First-principles data

| compound | symmetry | case | method | computed bandgap [eV] | measured |
|---|---|---|---|---|---|
| Sc₂InN₃ | Immm, #71 | - | r2SCAN+rVV10 | 1.5 | - |
| cubic TiO₂ | Fm3̄m, #225 | - | B3LYP | 2.9 | TiO2 (phase not stated): band gap 3.2 eV (bulk) |
| Sn2Ge3SiN8 | C2/m | +1.6% uniaxial strain along [100], other dimensions held | HSE06@PBE | 2.0 | - |
| GeSiO4 | I41md | +1% biaxial strain in the (001) plane | PBE+D3(BJ) | 2.5 | - |
| GeBiSbTe4 | I-4m2 | at 2 GPa | DFT-LDA | 0.0 | GeBiSbTe4 (trigonal, R-3m) at ambient pressure: band gap 0.2 eV |
| PtNi₃Si₄ | Pm, #6 | (001) plane strained biaxially by -1.5% | r2SCAN meta-GGA | 0.0 | - |
| ZrRe₂Mo | P2/m, #10 | at 10 GPa | WC | 0.0 | - |
| Cd6SSe5 | P3m1 | +2.25% shear strain between [0001] and [11-20] | HSE06@PBE | 1.3 | - |
| BaSr₂Ru₃O₉ | Cmmm, #65 | -4.5% biaxial strain parallel to (100), zero out-of-plane strain | DFT (PBE) | 0.0 | - |
| Ag3CuNi2Sn2 | Pm | -1% uniaxial strain along [001] | r2SCAN meta-GGA | 0.0 | - |
| antifluorite K2Se | Fm-3m | -1.5% biaxial strain in the (001) plane | HSE06@PBE | 3.0 | - |
| In₂AlAsSb₂ | Imm2, #44 | (001) plane strained biaxially by -3% | DFT (PBE) | 0.0 | - |
| In3AsSb2 | Imm2 | +2.25% biaxial strain in the (001) plane | PBE+rVV10L | 0.0 | - |
| K₂SnBr₆ | Fm3̄m, #225 | at 2 GPa | DFT (PBE) | 0.9 | - |
| GeSi₂N₄ | P2₁/m, #11 | (001) plane strained biaxially by -1.6% | DFT (PBE) | 3.6 | - |
| TiCoGe | P6̄2m, #189 | (0001) plane strained biaxially by +1.5% | RPBE | 0.0 | - |
| TiPtSi | F-43m | on the lattice of TiNiSi | PBE+SOC | 0.8 | - |
| AuZn | R-3m | - | PBE+D3 | 0.0 | AuZn (CsCl type, Pm-3m): band gap 0 eV (a metal, no gap) |
| Li₂Nb₃S₆Te | Amm2, #38 | - | DFT (PBEsol) | 0.0 | - |
| Sr2HfSnO6 | P4/m | - | r2SCAN meta-GGA | 4.3 | - |
| HfZr₃O₈ | Cmmm, #65 | - | HSE06@PBE | 5.4 | - |
| SbNbN2Cl2 | R3m | +6.75% shear strain between [1-100] and [0001] | PBE+D2 | 0.0 | - |
| Sr₃GaNbO₇ | I4mm, #107 | - | PBE+rVV10L | 0.5 | - |
| HfSe₂ | - | two-dimensional (2D) nanosheet | DFT-LDA | 0.5 | - |
| hexagonal delafossite CuScO₂ | - | - | DFT-LDA | 2.3 | CuScO2 (phase not stated): optical gap 3.3 eV |
| HfGeO4 | P21212 | - | DFT-LDA | 3.0 | - |
| TaNbP2 | Imm2 | +1.6% biaxial strain in the (001) plane | r2SCAN meta-GGA | 0.0 | - |
| CsPbClI2 | Pmmm | - | DFT (PBEsol) | 2.2 | - |
| MgZn₃S₄ | P3m1, #156 | ε_[0001] = -1.2%, uniaxial | AM05 | 2.3 | Zn0.75Mg0.25S (alloy, P63mc): band gap 3.95 eV (film, 300 K, optical transmission) |
| Mg3Cd5S7Se | P3m1 | - | optB88-vdW | 1.2 | - |
| InAl₂P₃ | P3m1, #156 | - | DFT-LDA | 1.1 | - |
| Pt2GeSi | P21/m | +3% biaxial strain in the (010) plane, other dimensions held | DFT (PBEsol) | 0.0 | - |